Task: estimate the PBEsol result for TaZrHf2N4 in P3m1.
Answer: bulk modulus 294 GPa

Q: What does r²SCAN give for Al3BP4 in Cm?
A: The bulk modulus is 99 GPa.

Q: What does BEEF-vdW give for Hg5CdS4Se2 in P1?
A: The effective mass of electrons is 0.48 m_0.

Q: What does HSE06 give for ZnSc4P4S in R3m?
A: The calculated smallest valence-to-conduction band gap at the same k-point is 2.117 eV.

Task: estimate the r²SCAN result for Nb2CSb in R-3m.
Answer: phonon resistivity ρph perpendicular to c at T = 300 K 40.88 μΩ-cm, phonon contribution to the c-axis resistivity at 300 K 65.76 μΩ-cm, electron-phonon coupling strength λ 1.031 and electron MFP at 300 K 2.459 nm

Task: estimate the r²SCAN result for Co5As in Cmmm (remark: doubtful).
Answer: volume per atom 11.2 Å3/atom

Q: What does PBEsol give for CsCl-type LiPd in Pm-3m (+3% biaxial strain in the (111) plane, other dimensions held) (remark: without LO-TO splitting)?
A: The maximum zone-center phonon frequency (no LO-TO splitting) is 387 cm^-1.

Task: estimate the LAK result for Nb2ScSi in P4/mmm.
Answer: density of states within about 0.2 eV of the Fermi energy 0.736 states/eV per atom

Task: estimate the AM05 result for InAlBP3 in Cm.
Answer: calculated energy band gap 0.57 eV

Q: What does OFR2 give for CuLaMgP2 in P3m1 (-2.4% (11-20) biaxial strain)?
A: The volume per atom is 19.5 Å3/atom.

Task: estimate the HSE06 result for zinc sulphide in P3m1 ((10-10) biaxial strain, ε∥ = -1.5%, ε⊥ = 0) (remark: without LO-TO splitting).
Answer: maximum zone-center phonon frequency (no LO-TO splitting) 355 cm^-1
Measurements on unstrained ZnS (F-43m) find a highest zone-centre phonon of 277 cm⁻¹ (Raman scattering at room temperature).

Task: estimate the HSE06 result for Fe5Hf in F-43m (uniaxially strained by +3.6% along [110], zero transverse strain).
Answer: density of states within about 0.2 eV of the Fermi energy 0.244 states/eV per atom, spin polarisation in the vicinity of the Fermi level 7.34 %, largest local magnetic moment (spin contribution) 3.207 μ_B, strain energy 14.28 meV atom⁻¹ and uniaxial stress σ (positive in tension) 8.556 GPa

Task: estimate the HSE06 result for ZrPt3S8 in P-3m1.
Answer: calculated energy band gap 0.76 eV

Task: estimate the rev-vdW-DF2 result for CsAuHgTe2 in Cmme.
Answer: volume per atom 37.9 Å3/atom

Q: What does PBEsol give for RbGeSbI6 in P312?
A: The min. optical phonon freq. at Γ (imag. as negative) is 13.76 cm^-1, the average ε∞ is 5.106 and the long-wavelength index of refraction (isotropic average) is 2.260.

Task: estimate the r²SCAN result for TaHf3CN3 in Pm-3m.
Answer: volume per atom 11.5 Å3/atom